Task: estimate the DFT (r2SCAN) result for wurtzite BP.
Answer: calculated energy gap 1.2 eV
Experimentally, BP (F-43m) has a band gap of 2.0 eV (300 K).

Task: estimate the rev-vdW-DF2 result for monoclinic TiMoSe$_3$Te [P2$_1$/m, No. 11].
Answer: unit cell dimension a 6.210 angstrom, b lattice parameter 3.443 angstrom, length of lattice vector c 12.49 angstrom, density 6.323 g/cm3, ⟨d$_{NN}$⟩ 2.583 angstrom and angle β between the conventional lattice vectors a and c 90.18 deg

Task: estimate the GW (G₀W₀@PBE) result for zinc-blende AlP [F$\bar{4}$3m, No. 216] (uniaxial strain ε = +1.2% along [110]).
Answer: calculated direct band gap 3.849 eV
As measured, unstrained AlP (F-43m) has a smallest direct gap of 3.62 eV.

Q: What does PET-OMat-S (machine-learned potential) give for hexagonal MnZr$_6$Te$_2$ [P$\bar{6}$2m, No. 189] ((10$\bar{1}$0) in-plane biaxial strain of +1.5%)?
A: The cell volume per atom is 22 Å³/atom.

Task: estimate the PET-OMat-S (machine-learned potential) result for rhombohedral ZnGeN$_2$ [R$\bar{3}$m, No. 166].
Answer: bulk modulus K 193 GPa

Task: estimate the DFT (PBEsol) result for tetragonal Bi$_2$MnCa [P4/nmm, No. 129] ((110) in-plane biaxial strain of -1%).
Answer: cell volume per atom 26 Å³/atom
In the lab, unstrained Bi2MnCa (P4/nmm) shows a volume of 28.05 Å³/atom (diffraction).

Task: estimate the optB88-vdW result for monoclinic PtTaTe$_4$ [P2/m, No. 10].
Answer: E$_f$ -0.2 eV/atom

Task: estimate the PBE+D3 result for cubic CsPbCl3 [Pm-3m].
Answer: arithmetic mean of the Voigt and Reuss shear moduli 12.19 GPa, aggregate Young's modulus Y (VRH) 31.76 GPa, elastic stiffness coefficient c$_{11}$ 59.89 GPa, elastic stiffness coefficient c$_{12}$ 10.42 GPa and elastic stiffness coefficient c$_{44}$ 7.26 GPa
Experiment gives it a shear modulus of 5.67 GPa (cubic perovskite, 323 K, Hill average of single-crystal constants, pulse ultrasonic elastic constants) and a C44 of 5.04 GPa (by ultrasound).

Q: What does PBE+U give for Co2Si2O7 [C2/c]?
A: The unit cell dimension a is 7.113 angstrom, the b lattice parameter is 8.043 angstrom, the length of lattice vector c is 9.540 angstrom and the angle β between the conventional lattice vectors a and c is 110.1 deg.

Q: What does DFT (PBE) give for ZrSn3S6Te2 [Cm] (+1.2% biaxial strain in the (001) plane)?
A: The D(E) averaged from about 0.4 eV below to about 0.4 eV above E$_F$ is 0.224 states/eV per atom and the average in-plane stress (σ$_{xx}$ + σ$_{yy}$)/2 (tensile > 0) is 0.497 GPa.

Q: What does DFT (r2SCAN) give for TiVC2 [Imma] (remark: doubtful: it includes the strain energy of another functional's geometry)?
A: The E$_f$ is -0.8 eV/atom.

Q: What does DFT (r2SCAN) give for monoclinic NbLaBa$_2$O$_6$ [C2/m, No. 12]?
A: The CBM effective mass is 0.82 m_0.

Q: What does DFT (r2SCAN) give for hexagonal YCl$_3$ [P6$_3$/m, No. 176]?
A: The unit cell dimension a is 7.504 angstrom, the length of lattice vector c is 3.956 angstrom, the density is 3.361 g/cm3, the ⟨d$_{NN}$⟩ is 2.764 angstrom, the smallest first-neighbour distance of yttrium is 2.764 angstrom and the longest Y–neighbour distance in the first coordination sphere is 3.002 angstrom.
In experiments on YCl3 (C2/m), the density is 2.67 g/cm³.

Task: estimate the DFT (PBE) result for B2Nb2SO7 [Cm] (-1% biaxial strain in the (010) plane).
Answer: cell volume per atom 10 Å³/atom

Q: What does PET-OMAD-S (machine-learned potential) give for LaAgOS [P3m1] (+1.2% uniaxial strain along [1-100])?
A: The strain energy is 0.572 meV atom⁻¹ and the tension-positive uniaxial stress is 0.657 GPa.

Q: What does DFT (PBEsol) give for orthorhombic MoTiN$_2$ [Pmma, No. 51]?
A: The D(E) averaged from about 0.4 eV below to about 0.4 eV above E$_F$ is 0.356 states/eV per atom and the total-energy difference E − E(ordered Cc) is 2.401 meV atom⁻¹.